Benchmark for C9H9ClN2O2 (P-1)

Volume
- calculated, HSE06+D3(BJ): 9.951 Å³/atom
- calculated, r2SCAN+D3(BJ): 9.626 Å³/atom
- calculated, r2SCAN+D3(BJ)-ATM: 9.733 Å³/atom
- calculated, SevenNet-0+D3(BJ) (machine-learned potential): 9.601 Å³/atom
- calculated, rVV10: 9.629 Å³/atom
- calculated, r2SCAN+rVV10: 9.49 Å³/atom
- expt.: 10.20 Å³/atom (298 K, diffraction)